Computed values

Stillinger-Weber (force field) run on Hg₃Zn₃SSe₅ in P3m1 finished: compression modulus = 63 GPa
PET-OMat-S (machine-learned potential) run on MnWSi2 in Amm2 finished: compression modulus = 199 GPa
optB86b-vdW run on zinc-blende ScN finished: compression modulus = 146 GPa [experiment: ScN (Fm-3m): bulk modulus 221 GPa (powder, synchrotron XRD in a diamond anvil cell to 53.9 GPa)]
PET-OMat-S (machine-learned potential) run on HfV₃Si₄ in Pm finished: compression modulus = 165 GPa
CHGNet 0.3.0 (machine-learned potential) run on MnNi₂O₃ in P3̄m1 finished: compression modulus = 100 GPa
DFT (LDA) run on GaBP₂ in R3m, same cell size and shape as AlBP₂ finished: compression modulus = 111 GPa
DFT-PBE run on B1 HfN finished: compression modulus = 272 GPa [experiment: bulk modulus 260 GPa]
SevenNet-0 (machine-learned potential) run on RuNiCu in P3m1 finished: compression modulus = 163 GPa
MACE-MPA-0 (machine-learned potential) run on V2Fe3CoGa2 in R3m finished: compression modulus = 196 GPa
non-SCC DFTB (tight binding) run on willemite-II Si₃N₄ finished: compression modulus = 346 GPa [experiment: Si3N4 (β, P63/m): bulk modulus 225 GPa (ceramic, sintered with 2 wt% Al2O3 and 6 wt% Y2O3, over 99.5% dense)]
PET-OMat-S (machine-learned potential) run on Mn2CoAuSb2 in R3m finished: compression modulus = 96 GPa
DFT-PBE run on Sc₂AlN₃ in Immm finished: compression modulus = 208 GPa
DFT-PBEsol run on ZrSiTe in P4/nmm, on the lattice of ZrSiSe finished: compression modulus = 174 GPa
MACE-MPA-0 (machine-learned potential) run on HfTa2NbC4 in R3m finished: compression modulus = 344 GPa
MACE-MPA-0 (machine-learned potential) run on CoCu in P6̄m2 finished: compression modulus = 162 GPa
PET-OMat-S (machine-learned potential) run on NbAl₅ in P6₃22 finished: compression modulus = 105 GPa